Simulation summary

compound, symmetry, system, theory, remark, result, lab value
Ti2ZnSn intermetallic, P4/mmm, -, r²SCAN, -, electronic density of states near the Fermi level (within about 0.4 eV) 0.713 states/eV per atom, -
Mg2Cd3S3Se2, R3m, -, PBEsol, -, hole effective mass (harmonic mean over directions) 0.343 m_e; arithmetic mean of the Voigt and Reuss shear moduli 16.57 GPa; modulus of elasticity (Hill average) 45.18 GPa; second-order elastic constant C11 82.41 GPa; second-order elastic constant C12 43.69 GPa, -
ScAuIn intermetallic, P-6m2, "(11-20) face, t_film = 4.7 Å", LDA, doubtful: it includes the strain energy of another functional's geometry, specific surface energy 1.4 J/m2, -
Mg6RhAg2 intermetallic, P-3m1, "Ag_Mg⁰ defect (next to 4 Ag, 7 Mg and 3 Rh), supercell size: 36 atoms, reference: pure elements", r2SCAN+D3(BJ), doubtful: it includes the strain energy of another functional's geometry, E_form 0.8 eV, -
CsBrF6, R-3m, "(11-20) surface, 14.4 Å film", PBEsol+D3, -, electron affinity (EA) 4.4 eV, -
rhombohedral Ni3S2, -, "(0001) face, t_film = 4.7 Å", r²SCAN, -, mean nearest-neighbour distance 2.175 angstrom; film thickness measured between the outermost atomic centers 3.842 angstrom; minimum interatomic distance 2.168 angstrom, -
RuCuAl3, I4mm, "Ni substituting for Ru, 1 in 5", MACE-MPA-0 (machine-learned potential), -, ΔE_sub 0.9 eV, -
PdNi7 intermetallic, P4/mmm, -, PBEsol+DMFT, -, long-time d-shell moment in the paramagnet (maximum over sites) 0.400 μB; max. d-shell μ_inst 1.050 μB, -
In2Al2N3P, Pm, "In_P⁰ defect, supercell size: 32 atoms, reference: pure elements", PET-OMAD-S (machine-learned potential), -, E_form 1.2 eV, -
ZrSnS4, Pmc21, -, GW (G0W0 from r2SCAN), -, theoretical electronic band gap 1.3 eV, -
La2Au6Al, P-3m1, "(11-20) surface, 6.3 Å film", HSE12, -, electronic density of states near the Fermi level (within about 0.2 eV) 0.356 states/eV per atom, -
ScNi2Zn10 intermetallic, P-1, "Co_Ni defect, substitution level 1/4", MACE-MPA-0 (machine-learned potential), -, ΔE_sub 0.5 eV, -
tetragonal MoGe2, -, "In_Ge defect, substitution level 1/18", r²SCAN, -, lattice constant a 3.330 angstrom; cell length c 8.279 angstrom; average nearest-neighbor distance at the 10-coordinate dopant site 2.789 angstrom; ΔV/V (per-atom volumes) 1.703 %, -
Zr2Cr3Si, P63/mmc, "neutral Si vacancy, 36-atom cell, from the pure elements", SevenNet-0 (machine-learned potential), -, E_form 4.2 eV, -
BaCaAu2, P4/mmm, "(110) surface, 8.0 Å film", AM05, doubtful: it includes the strain energy of another functional's geometry, specific surface energy 0.7 J/m2, -
Bi3Sb2Te2, C2/m, "(100) surface, 7.2 Å film", MVS, doubtful, vacuum work function 3.6 eV, -
MgZn7SSe7, Cm, "Va_Zn⁰ defect (site 4 of 5), supercell size: 32 atoms", HLE17, doubtful, net spin magnetic moment per cell 1.985 μB, -
MgSc2Au intermetallic, P4/mmm, -, r²SCAN, -, lattice constant a 4.768 angstrom; cell length c 3.580 angstrom, -
In6Ga2PtO8, Fm-3m, -, HISS+SOC, -, compression modulus 159 GPa, -
ZrNbW2N4 (zirconium niobium tungsten nitride), P-6m2, "(11-20) face, t_film = 5.9 Å", PBEsol, -, vacuum work function 4.0 eV, -
Ti4AlCNO, Imm2, -, PBEsol+DMFT, -, theoretical electronic band gap 0.0 eV, -
A15 Nb3Ir, -, "Au_Nb defect, substitution level 1/24", r²SCAN, -, lattice constant a 5.144 angstrom; average nearest-neighbor distance at the 14-coordinate dopant site 2.999 angstrom; ΔV/V (per-atom volumes) -0.351 %, -
Pd4Au3 intermetallic, Immm, "(010) face, t_film = 5.9 Å", HISS, -, theoretical electronic band gap 0.0 eV, -
KLaTi2O6 (potassium lanthanum titanium oxide), P4/mmm, -, LAK, -, theoretical widest gap in the density of states around EF 2.368 eV; theoretical energy gap between occupied and unoccupied states 2.368 eV, -
Ti2Ru3Ga intermetallic, P-3m1, "(10-10) face, t_film = 3.7 Å", r²SCAN, -, vacuum work function 4.3 eV, -
BaCo2Ga5, Immm, "(100) surface, 4.0 Å film", HSE06, -, vacuum work function 2.8 eV, -
Sr2SnO4, P42/ncm, -, DSH, -, theoretical widest gap in the density of states around EF 6.131 eV; theoretical energy gap between occupied and unoccupied states 6.131 eV, "Sr2SnO4 (Cmce): optical gap 4.6 eV (roughly, at an unstated temperature, by optical absorption)"
VPt3S4Se4, -, "In_Pt defect (next to 3 S and 3 Se) in a sheet, substitution level 1/9", HSE06, doubtful: it includes the strain energy of another functional's geometry, ΔE_sub 0.6 eV, -
ScPdGa, P-6m2, -, r²SCAN, -, lattice constant a 4.367 angstrom; cell length c 3.154 angstrom, -
Mg4Zn3 intermetallic, P6/mmm, "He_i⁰ defect, Zn-rich case, periodic cell with 42 atoms", PET-OMAD-S (machine-learned potential), -, E_form 2.0 eV, -
Mg2CdHgTe4 (magnesium cadmium mercury telluride), P3m1, "(11-20) face, t_film = 4.6 Å", SOGGA, -, valence band maximum below the vacuum level 5.5 eV, -
rhombohedral Al4C3, -, "Se_C defect (5-fold site), substitution level 1/27", r²SCAN, -, lattice constant a 3.369 angstrom; cell length c 25.11 angstrom; average nearest-neighbor distance at the 5-coordinate dopant site 2.397 angstrom; ΔV/V (per-atom volumes) 2.532 %, -